DFT results

G₀W₀@r2SCAN run on TlAlTe₂ in I4/mcm, No. 140 finished: calculated G₀W₀ quasiparticle band gap = 1.42 eV
r²SCAN run on CaLaNi₁₇ in R3m, No. 160 finished: maximum on-site magnetic moment = 0.74 μB, magnetic polarization J = 0.47 T, absolute spin polarisation at the Fermi level = 68 %, energy advantage of parallel spin alignment over the best alternative arrangement = 46 meV per magnetic atom
r2SCAN+rVV10 run on Ba3NiO4 in R-3c finished: modulus of rigidity (G) = 38 GPa, Young modulus = 99 GPa
r²SCAN run on Hf₃Co₂Au₃ in P6̄2m, No. 189, (213̄0) surface finished: surface energy σ = 1.9 J/m²
r2SCAN+rVV10 run on C₃H₃O₃N₇ in P1̄, No. 2, (010) surface finished: surface energy σ = 0.1 J/m²
r²SCAN run on spinel Y₂ZnSe₄ finished: atomic volume = 27 Å3/atom
r²SCAN run on Sc2ZrAg2Cd in P4/mmm finished: ΔHf = -0.2 eV/atom
r2SCAN+rVV10 run on γ-Ca₂SiO₄ in Pnma, No. 62 finished: atomic volume = 14 Å3/atom [experimental value: volume 13.72 Å³/atom (diffraction)]